DFT results

When In6Ni4Dy (I-42m, no. 121) is calculated with DFT (r2SCAN), the volume is 19 Å³/atom.
When Heusler Co2FeSn (Fm-3m) is calculated with DFT (r2SCAN), the density is 9.17 g/cm³, the energy above competing phases is 59 meV/atom, the cohesive energy is 4.40 eV/atom and the states at Fermi level is 0.14 per eV per atom.
When Ti16Fe12MnCa3O48 (Cm, no. 8) is calculated with r²SCAN+U, the energy of formation is -2.7 eV/atom.
When the AgLaBaSe3 (130) surface (Cmcm, no. 63) is calculated with r²SCAN+rVV10, the ionization energy is 4.5 eV.
When the CrScC2 (10-12) surface (P63/mmc, no. 194) is calculated with RPBE, the adsorption energy of H by RPBE is -1.08 eV, the adsorption energy of N by RPBE is -1.98 eV and the adsorption energy of H less that of N by RPBE is 0.901 eV.
We ran DFT (r2SCAN) on the 312 MAX phase Ti3GeC2 (10-10) surface (remark: on (10−10), O next to Ti, H to C) and found that its energy of H2O's fragments side by side in r2SCAN is -1.28 eV.
We ran DFT (r2SCAN) on CuPd2Th3 (P21/m, no. 11) and found that its volume is 24 Å³/atom.
We ran DFT (r2SCAN) on the (210) surface of B20 FeGe (P213) and found that its surface energy is 1.2 J/m2.
When PtLa4O8 (C2/m, no. 12) is calculated with r²SCAN+U+rVV10, the bulk modulus is 128 GPa.
When wurtz-stannite MgCu2SiS4 is calculated with DFT (r2SCAN), the volume is 19 Å³/atom. When it is measured, the volume is 18.83 Å³/atom (293 K, diffraction).
We ran DFT (r2SCAN) on the Zn2CuLi2 (0001) surface (R-3m, no. 166) and found that its surface energy is 0.7 J/m2.
When HgTl2Te2 (Pbam, no. 55) is calculated with r²SCAN+rVV10, the net moment is 0.0 μB/atom.
When the beta-tin germanium (100) surface (I41/amd, no. 141) is calculated with r²SCAN+rVV10, the work function is 4.3 eV. As measured, Ge (Fd-3m) has a work function of 4.83 eV (contact potential difference).
We ran DFT (r2SCAN) on Ni2V4O9 (P-3c1) and found that its net moment is 0.1 μB/atom.
We ran the study of doping limits (r²SCAN+rVV10, against HSE06's band edges) on SnIn2Te (I-42d, no. 122) and found that its n-type doping limit below the conduction-band bottom is -0.42 eV and its p-type doping limit above the valence-band top is 0.09 eV.
We ran DFT (r2SCAN) on the NiFe3 (112) surface (Cmmm, no. 65) and found that its work function is 4.8 eV.
We ran r²SCAN+rVV10 on V2SrO5 (Pmmn, no. 59) and found that its bulk modulus is 70 GPa.
When the YNbO8Te2 (010) surface (Cmce, no. 64) is calculated with DFT (r2SCAN), the surface energy is 0.6 J/m2.
When In2Bi2Se5 (P-3m1, no. 164) is calculated with hybrid DFT (HSE06), the calculated band gap is 0.8 eV.
We ran r²SCAN+rVV10 on the (11-20) surface of Zn3In2Se6 (R3) and found that its surface energy is 0.6 J/m2.
When Na3ZrTaSi3O12 (Cc) is calculated with DD-r²SCANH with spin-orbit coupling, the excess of the least direct gap over the band gap by DD-r2SCANH is 0.00 eV.
We ran r²SCAN+rVV10 on CuGeAsTe (Pmn21) and found that its mean surface energy of the equilibrium shape is 0.60 J/m², its flatness of the equilibrium shape is 1.125, its elongation of the equilibrium shape is 1.07, its sphericity of the equilibrium shape is 0.93 and its formation energy of a 5 nm particle is 0.042 eV per atom.
When B2AsP (I-42d) is calculated with DFT (r2SCAN), the shear modulus is 155 GPa and the Young's modulus is 349 GPa.
We ran DFT (r2SCAN) on Zr7AlN8 (Fm-3m, no. 225) and found that its density is 6.92 g/cm³, its energy above competing phases is 132 meV/atom, its cohesive energy is 6.89 eV/atom and its states at Fermi level is 0.29 per eV per atom.
We ran DFT (r2SCAN) on CALYO (I4mm, no. 107) and found that its density is 4.67 g/cm³, its energy above competing phases is 16 meV/atom and its cohesive energy is 6.52 eV/atom.
We ran DFT (r2SCAN) on Sn2Ni4Ca (I4/mcm, no. 140) and found that its adsorption energy of O by r2SCAN is -0.45 eV, its adsorption energy of C by r2SCAN is 2.47 eV and its adsorption energy of C less that of O by r2SCAN is 2.91 eV.
We ran PBE0 on HfCdTlF7 (Cmcm, no. 63) and found that its net moment is 0.0 μB/atom.
We ran r²SCAN+U ΔSCF, scaled to measurement on Gd2ZrO5 (C2/c) (remark: in a strongly distorted host) and found that its estimated energy of Ce³⁺'s lowest 4f-5d absorption is 2.95 eV.
When HfSr2O4 (Pbam, no. 55) is calculated with hybrid DFT (HSE06), the calculated band gap is 5.0 eV.
We ran r²SCAN+rVV10 on FePb31Se32 (Fmm2, no. 42) and found that its largest atomic moment is 3.42 μB, its magnetisation is 0.00 T and its lead of parallel spins over the best other order is -1 meV per magnetic atom.
We ran DFT (r2SCAN) on CaNi2Al (Pmma) and found that its root-mean-square Fermi velocity is 4.33 10⁵ m/s, its plasma frequency along a is 4.83 eV, its plasma frequency along b is 4.01 eV and its plasma frequency along c is 4.21 eV.
We ran r²SCAN+U+rVV10 on nickel arsenate (Cmce, no. 64) (remark: the magnetic order is undecided) and found that its net moment is 0.2 μB/atom.